Simulation summary

r2SCAN predicts that Cu6NbTi in Pmm2, orthorhombic has a mass per unit volume of 8.401 g/cm3, a ⟨d_NN⟩ of 2.523 angstrom, a unit-cell parameter a of 4.279 angstrom, a b of 5.542 angstrom, a c-axis length of 4.351 angstrom and a mean Nb-site bond distance (CN = 12) of 2.652 angstrom. PBE gives zincblende copper(I) chloride in F-43m, cubic (uniaxial strain ∥ [110]: +4.5%, transverse dimensions constant) (remark: without LO-TO splitting) a highest phonon wavenumber at q = 0 (without LO–TO splitting) of 109 1/cm. In experiments on unstrained CuCl (F-43m), the highest zone-centre phonon is 173 cm⁻¹ (single crystal, 80 K, Raman). LDA gives CrMoN2 in P-3m1, trigonal (ordered, space group P-3m1, 25% unlike pairs) (remark: doubtful) a calculated VBM–CBM gap of 0.00 eV. PBE predicts that NbO6Sr2Ti in P4/mmm, tetragonal has a cell volume per atom of 13.0 Å³ per atom. r2SCAN gives Au2AgInSn4 in P2/m a cell volume per atom of 24.5 Å³ per atom. PET-OMat-S (machine-learned potential) predicts that Cd2MgTe4Zn in Ama2, orthorhombic has an incompressibility of 36 GPa. PBE predicts that CCa2Si3 in R32, rhombohedral has a unit-cell parameter a of 8.358 angstrom, a c-axis length of 10.67 angstrom, a mass per unit volume of 2.723 g/cm3, a ⟨d_NN⟩ of 2.306 angstrom, a shortest Si nearest-neighbour distance of 1.968 angstrom and a maximum first-shell bond length around silicon of 1.968 angstrom. PBEsol gives ordered In0.6Ga0.4N in Cm, monoclinic a cell volume per atom of 13.7 Å³ per atom. PBEsol predicts that lead fluoride (PbF2) in P42/mnm, tetragonal (under 2.5 GPa) (remark: without LO-TO splitting) has a highest phonon wavenumber at q = 0 (without LO–TO splitting) of 395 1/cm. In the lab, PbF2 (Fm-3m) at ambient pressure shows a highest zone-centre phonon of 257 cm⁻¹ (300 K, Raman scattering). PBE predicts that InScAl2N4 in P3m1 (-1% biaxial strain in the (10-10) plane) has a cell volume per atom of 12.8 Å³ per atom. LDA predicts that a freestanding sheet of Br8NiZn3 has a net magnetization of 0.17 Bohr magnetons per atom. PBEsol predicts that Cd2MnS3 in Imm2 (+0.75% uniaxial strain along [010]) has a net magnetization of 0.83 Bohr magnetons per atom. PBE predicts that beta-gallium nitride (+1.2% biaxial strain parallel to (110)) has a ΔE vs. the undeformed cell of 3.956 meV atom⁻¹ and an average in-plane stress (σ_xx + σ_yy)/2 (tensile > 0) of 4.352 GPa. PBE+U predicts that BCoO4Sc in Pmc21, orthorhombic has a formation energy per atom of -2.81 eV atom⁻¹. revPBE gives CdNa4Tl3 in P-4m2, tetragonal (biaxially strained by -3% in the (100) plane, cell otherwise fixed) a DOS near E_F (about ±0.2 eV) of 0.275 states/eV per atom, a ΔE vs. the undeformed cell of 7.378 meV atom⁻¹ and an average in-plane stress (σ_xx + σ_yy)/2 (tensile > 0) of -1.530 GPa. PBE predicts that Dy2Mn14In3 in R-3 has a cell volume per atom of 16.1 Å³ per atom. GW (G₀W₀@PBE) gives C3Si in P3m1 (+2.4% shear strain between [0001] and [1-100]) a calculated VBM–CBM gap of 2.00 eV. r2SCAN predicts that hcp palladium in P63/mmc, hexagonal (+1% biaxial strain parallel to (10-10)) has a frequency of the lowest Γ-point optical mode (negative values denote imaginary frequencies) of 50.85 1/cm. PBE gives ordered Mg0.75Zn0.25O in Pmm2, orthorhombic (biaxially strained by +1.5% in the (010) plane, cell otherwise fixed) a calculated VBM–CBM gap of 1.82 eV. PBE+U gives Cr2O9Ta2Zn2 in C2, monoclinic a unit-cell parameter a of 9.205 angstrom, a b of 5.280 angstrom, a c-axis length of 14.58 angstrom and a ∠(a, c) of the conventional cell of 90.40 degrees. PET-OMAD-S+D3(BJ) (machine-learned potential) predicts that Br6GeRb2Sn in P4/mmm, tetragonal has a cell volume per atom of 33.6 Å³ per atom. PBE+D3(BJ) predicts that ordered AlSe0.5S0.5 in P-6m2, hexagonal (+0.8% biaxial strain parallel to (0001)) has a frequency of the lowest Γ-point optical mode (negative values denote imaginary frequencies) of 26.45 1/cm. PBEsol gives ordered Mg0.5Zn0.5O in I41/amd, tetragonal (+0.5% [100] uniaxial strain) a ΔE vs. the undeformed cell of 0.119 meV atom⁻¹ and a σ (uniaxial, tension positive) of 0.959 GPa. PBEsol predicts that ZrTiS4 in P-4m2 has a calculated lowest direct bandgap of 0.294 eV.